Computed values

DFT-r2SCAN predicts that a (010)-oriented Ba2Se3 surface (P-1) (t_film = 19.6 Å) has a conduction band minimum below the vacuum level of 1.83 eV. DFT-PBEsol predicts that the point defect Nb_Mo (site 1 of 3) in Al12Mo3Ti (Cm) (1 in every 6 substituted) (remark: doubtful: the average over energy may be far from the value at the Fermi level itself, and can even change the other way) has a N(E) within ~0.4 eV of EF of 0.397 states/eV per atom. DFT-HSE06 predicts that a (100)-oriented Ag2Co3Cu2 surface (I4mm) (t_film = 4.0 Å) has a N(E) within ~0.2 eV of EF of 0.328 states/eV per atom, a spin polarization around the Fermi energy of -9.98 % and a largest local spin magnetic moment μ_spin of 2.165 μB. rVV10 predicts that barium iridium trioxide (P63mc) has an average volume per atom of 15.3 Å³ per atom. As measured, BaIrO3 (Pm-3m) has a volume of 13.79 Å³/atom (diffraction). DFT-HSE06 gives O7V2Y2 (C2/m) a computed max. energy gap near EF of 2.510 eV, a computed energy separation between the highest filled and lowest empty states of 1.084 eV and a largest local spin magnetic moment μ_spin of 0.872 μB. DFT-HSE06 predicts that Sn substituting for Al in Sc2GaAlN4 (P2/m) (1 in 4) has a computed max. energy gap near EF of 2.445 eV and a computed energy separation between the highest filled and lowest empty states of 0.000 eV. DFT-HSE06 gives the neutral point defect Cd_Te (site 3 of 3) in Cd2S5Te3Zn6 (P3m1) (periodic cell with 48 atoms) a computed max. energy gap near EF of 0.485 eV and a computed energy separation between the highest filled and lowest empty states of 0.485 eV. DFT-r2SCAN gives δ-AuSn a unit cell dimension a of 4.359 Å and a lattice parameter c of 5.596 Å. As measured, it has a = 4.32 Å (NiAs type). GFN1-xTB (tight binding) predicts that the point defect Bi_Nb in MoNb2Se8W (P-6m2) (1 in every 6 substituted) (remark: doubtful: it relaxed to a cell whose proportions differ from the given one's by over 8%) has a N(E) within ~0.4 eV of EF of 0.522 states/eV per atom. DFT-r2SCAN predicts that the point defect Ga_Ge in tantalum digermanide (P3212) (1 in every 18 substituted) has a unit cell dimension a of 4.963 Å, a lattice parameter c of 6.754 Å, a ⟨d⟩ from the doped site to its 10 NNs of 2.784 Å and an atomic volume change ΔΩ/Ω0 of -0.141 %. DFT-r2SCAN predicts that the point defect Lu_La in BaLa2MnS5 (I4/mcm) (1 in every 8 substituted) (remark: not the ground state) has a total spin magnetic moment of the cell of 20 μB and a largest local spin magnetic moment μ_spin of 4.130 μB. DFT-HSE06 gives a (110) film of AgBSe2 (thickness t ≈ 8 Å (ordered-cell indices)) a computed band gap of 2.44 eV. DFT-r2SCAN gives FeHf2Ta (Fmmm) an average volume per atom of 17.9 Å³ per atom. DFT (LDA) predicts that a (110)-oriented BiK3O4 surface (P-1) (t_film = 7.6 Å) (remark: doubtful: it includes the strain energy of another functional's geometry) has a γ_surf of 0.56 J m-2. SOGGA gives a (001)-oriented NbNi4P2 surface (P42/mnm) (t_film = 8.8 Å) (remark: doubtful: it includes the strain energy of another functional's geometry) a γ_surf of 2.51 J m-2. DFT-r2SCAN predicts that the point defect S_Te in Pt2Se4Te2V (C2/m) (1 in every 6 substituted) (remark: doubtful: it includes the strain energy of another functional's geometry) has a substitution energy E_sub of -0.37 eV.